## ZnCd2MgO4 [P3m1]
r2SCAN results
remark: doubtful
phonon thermal conductivity along the c-axis at room temperature: 4.432 W/mK

## Ga2InP3 [P3m1], +1.6% biaxial strain in (0001), no Poisson relaxation
GFN1-xTB (tight binding) results
energy difference ΔE with respect to the unstrained lattice: 5.972 meV atom⁻¹
⟨σ∥⟩ (tension positive): 2.461 GPa

## SrCdC2N4 [R-3m], 1 + 1 superlattice
r2SCAN results
remark: doubtful
harmonic mean of the directional hole effective masses: 0.967 mₑ

## Sr2NiCuP2 [Amm2]
r2SCAN results
lattice parameter along the a axis: 8.816 Å
b: 3.992 Å
c-axis length: 6.904 Å
theoretical density: 4.912 g/cm³
mean nearest-neighbor separation: 2.587 Å
average bond length from Ni to its 3 closest atoms: 2.303 Å

## LaAuCu2 [R3m]
r2SCAN results
average DOS within approximately ±0.2 eV of the Fermi level: 0.605 states/eV per atom
⟨vF⟩: 4.626 10⁵ m/s

## YLa3Se4 [Pm-3m]
PBEsol results
theoretical density: 6.483 g/cm³
mean nearest-neighbor separation: 2.974 Å
lattice parameter along the a axis: 5.948 Å
average bond length from La to its 6 closest atoms: 2.974 Å
average bond length from Y to its 6 closest atoms: 2.974 Å

## CsZnScF6 [P312]
r2SCAN results
me*: 0.71 mₑ

## HfO2 [Pnma]
r2SCAN+D3(BJ)-ATM results
computed VBM–CBM gap: 5.33 eV
measured: HfO2 (phase not stated): band gap = 5.8 eV (approximate)

## Sb3GaAlN5 [R3m]
WC results
average DOS within approximately ±0.2 eV of the Fermi level: 0.256 states/eV per atom

## Ge2Se3S [Fmm2]
HSE06 results
atomic volume: 22.3 Å^3/atom

## HgMgS2 [R-3m], at 6 gigapascals
HSE06 results
computed VBM–CBM gap: 2.04 eV

## tetragonal SrC2 [I4/mmm], biaxially strained by -3% in the (001) plane
LDA results
computed VBM–CBM gap: 1.31 eV

## Ti2Pt2GeSi [P-4m2], +2.4% biaxial strain in the (001) plane, other dimensions held
TPSS results
energy difference ΔE with respect to the unstrained lattice: 15.61 meV atom⁻¹
⟨σ∥⟩ (tension positive): 7.775 GPa

## Ta2NbHfGe2 [Cmcm], at 5 gigapascals
PBEsol results
softest optical mode frequency at q = 0 (negative if unstable): -50.86 cm-1

## WOF3 [Cmcm]
rVV10 results
remark: without LO-TO splitting
top zone-centre optical mode: 812 cm-1

## MgSrOTe [P6_3mc]
PBEsol results
computed lowest direct bandgap: 2.127 eV

## YPb2NbO6 [C2/m]
r2SCAN results
mean Nb-site bond distance (CN = 6): 2.002 Å

## InGaPSb [Pmm2], +2% biaxial strain in the (100) plane
PBEsol results
remark: without LO-TO splitting
top zone-centre optical mode: 291 cm-1

## SnIrTe [P2_1/c]
PBEsol results
remark: doubtful
one-third of the trace of the high-frequency dielectric tensor: 23.70
zero-frequency electronic refractive index (directional average): 4.868

## SrCa2PbSe4 [P2/m]
r2SCAN results
formation energy from the elements: -1.91 eV/atom

## BaMg2SbBi [P3m1]
MS-B86bl results
formation energy from the elements: -0.72 eV/atom

## AgSrO2 [P4/mmm]
r2SCAN results
formation energy from the elements: -1.67 eV/atom

## rhombohedral WS2, biaxially strained by -1.2% in the (0001) plane
rev-vdW-DF2 results
strain perpendicular to the (0001) plane: 0.719 %

## SnBe2GeSb2As2 [C2]
PBEsol results
atomic volume: 23.4 Å^3/atom

## CuYSi [P-62m]
PBEsol results
softest optical mode frequency at q = 0 (negative if unstable): 110.7 cm-1

## ZnCd3SeTe3 [Pmm2]
PBEsol results
me*: 0.06 mₑ

## In4PNSb2 [Amm2]
PET-OMat-S (machine-learned potential) results
remark: without LO-TO splitting
top zone-centre optical mode: 407 cm-1

## AgCaPO4 [I-4]
PBEsol results
theoretical density: 3.538 g/cm³
mean nearest-neighbor separation: 1.761 Å
lattice parameter along the a axis: 5.406 Å
c-axis length: 7.801 Å
mean P-site bond distance (CN = 4): 1.553 Å

## cubic TaRbO3
r2SCAN+D3(BJ) results
atomic volume: 13.0 Å^3/atom
measured: TaRbO3 (C2/m): volume = 16.53 Å³/atom (diffraction)

## Zn2HfO4 [Cmmm]
PBEsol results
computed lowest direct bandgap: 2.299 eV

## NiInF6 [R-3]
PET-OMat-S (machine-learned potential) results
remark: without LO-TO splitting
top zone-centre optical mode: 608 cm-1

## CuLuSi [P6_3mc]
HSEsol results
remark: without LO-TO splitting
top zone-centre optical mode: 327 cm-1